Calculated properties

Compound  Symmetry  System  Theory  Result  measured
Zn₂La  P6₃/mmc, No. 194  -  r²SCAN  mean atomic volume 20.8 Å^3/atom  Zn2La (Imma): volume = 23.00 Å³/atom (diffraction)
Cu2V2O7  P21/c  -  r2SCAN+U  enthalpy of formation -1.77 eV per atom  -
AlGaGeSiAs₂  P3m1, No. 156  -  r2SCAN+rVV10  calculated electronic band gap 0.86 eV  -
ScNb₂MoC₃H  R3m, No. 160  -  r²SCAN  enthalpy of formation -0.56 eV per atom  -
Nb6IrSi  F4132  -  r²SCAN  bulk modulus 211 GPa  -
AlMg₂AgS₄  I4̄2m, No. 121  -  r²SCAN  lattice thermal conductivity along the a axis at room temperature from the Boltzmann transport equation with r2SCAN 3.61 W/mK; BTE-calculated b-direction phonon thermal conductivity κph at room temperature in r2SCAN 3.61 W/mK; c-axis κ_lat at room temperature from first-principles Boltzmann transport (r²SCAN) 3.82 W/mK; phonon mean free path at 50% cumulative lattice thermal conductivity at room temperature (BTE, r2SCAN) 42.2 nm; isotope-pure κph at room temperature, averaged over directions (BTE, r2SCAN) 3.72 W/mK; Γ_4ph/Γ_total of heat-carrying phonons at room temperature (r2SCAN, BTE) 23.2 %  -
SnV₂C MAX phase  -  compare: mixture  RPBE against the same mixture relaxed again  E_RPBE(compound) − E_RPBE(competing-phase mixture) 41 meV/atom  -
TiSc₃B₈  P6/mmm, No. 191  -  r²SCAN  ρ 3.86 g/cm^3; decomposition energy (negative if stable) 12 meV/atom; E_coh 6.47 eV per atom; total DOS at the Fermi energy 0.26 per eV per atom  -
NiGaSi  F-43m  -  r²SCAN  mean atomic volume 13.8 Å^3/atom  -
Ga₄Fe₃Sc₂  Fmmm, No. 69  -  r²SCAN  maximum local magnetic moment 2.58 Bohr magnetons; magnetization 0.44 T; Fermi-level spin polarization magnitude 29 %; magnetic energy difference ΔE = E_other − EFM (lowest-energy other order) 7 meV per magnetic atom  -
Cs₂GeSi  I4̄c2, No. 120  -  HSE  calculated electronic band gap 1.62 eV  -
Mg2AlNbO6  R3  -  r²SCAN  mean atomic volume 10.1 Å^3/atom  -